Calculated properties

crystal	space group	method	remark	result	experimental value
Hf3RhCu2	P4/mmm, tetragonal	SevenNet-l3i5 (machine-learned potential)	-	Hill shear modulus 33.60 GPa; Young's modulus E in the Hill approximation 93.89 GPa; elastic tensor component C11 185.9 GPa; elastic tensor component C12 134.0 GPa; elastic tensor component C13 137.8 GPa; elastic tensor component C33 179.9 GPa	-
TaTiN2	Pmma, orthorhombic	MACE-MPA-0 (machine-learned potential)	-	Hill shear modulus 145.0 GPa; Young's modulus E in the Hill approximation 377.7 GPa; Voigt-Reuss-Hill Poisson ratio ν_VRH 0.302; polycrystalline P-wave velocity 7.061 km s⁻¹; transverse wave speed cT in a polycrystalline solid 3.757 km s⁻¹; θD from elastic constants 572.9 K	-
SiPtO4	P2/m	MACE-MPA-0 (machine-learned potential)	doubtful	Hill shear modulus 88.90 GPa; Young's modulus E in the Hill approximation 238.3 GPa; Voigt-Reuss-Hill Poisson ratio ν_VRH 0.340; polycrystalline P-wave velocity 6.696 km s⁻¹; transverse wave speed cT in a polycrystalline solid 3.295 km s⁻¹; θD from elastic constants 516.4 K	-
Rb2PdF3Cl	Amm2	PET-MAD-S 1.6 (machine-learned potential)	-	Hill shear modulus 10.14 GPa; Young's modulus E in the Hill approximation 26.23 GPa; Voigt-Reuss-Hill Poisson ratio ν_VRH 0.293; polycrystalline P-wave velocity 2.963 km s⁻¹; transverse wave speed cT in a polycrystalline solid 1.602 km s⁻¹; θD from elastic constants 189.4 K	-
CaMg3Zn	I4mm, tetragonal	SevenNet-0 (machine-learned potential)	doubtful: the cell is unstable against strain in DFT	Hill shear modulus 7.69 GPa; Young's modulus E in the Hill approximation 21.47 GPa; elastic tensor component C11 35.60 GPa; elastic tensor component C12 34.45 GPa; elastic tensor component C13 28.86 GPa; elastic tensor component C33 60.17 GPa	-
ordered MgSi0.5Ge0.5O3	C2/m, monoclinic	PET-MAD-S 1.6 (machine-learned potential)	-	Hill shear modulus 98.89 GPa; Young's modulus E in the Hill approximation 254.9 GPa; maximum zone-centre phonon frequency ω_max of the modelled cell 786.6 cm^-1; mixing energy relative to MgSiO3 and MgGeO3 in the Cmcm structure 9.809 meV atom⁻¹; Voigt-Reuss-Hill Poisson ratio ν_VRH 0.289; polycrystalline P-wave velocity 8.395 km s⁻¹	-
barium stannate (BaSnO3)	Cmcm, orthorhombic	r2SCAN	-	Hill shear modulus 69.99 GPa; Young's modulus E in the Hill approximation 179.0 GPa; Voigt-Reuss-Hill Poisson ratio ν_VRH 0.279; polycrystalline P-wave velocity 5.744 km s⁻¹; transverse wave speed cT in a polycrystalline solid 3.180 km s⁻¹	BaSnO3 (Pm-3m): Young's modulus = 244 GPa (powder, ultrasonic pulse-echo); BaSnO3 (cubic, Pm-3m): shear modulus = 99.9 GPa (ceramic, 298 K, about 95% dense), Poisson's ratio = 0.22 (ceramic, 298 K, about 95% dense, derived from measured E and G), longitudinal speed of sound = 6373 m/s (ceramic, ultrasonic pulse-echo), transverse speed of sound = 3333 m/s (single crystal, 298 K)
ReMn2Ga	Fm-3m, cubic	HSE12	-	Hill shear modulus 163.0 GPa; Young's modulus E in the Hill approximation 411.9 GPa; elastic tensor component C11 484.8 GPa; elastic tensor component C12 193.0 GPa; elastic tensor component C44 175.5 GPa; Voigt-Reuss-Hill Poisson ratio ν_VRH 0.264	-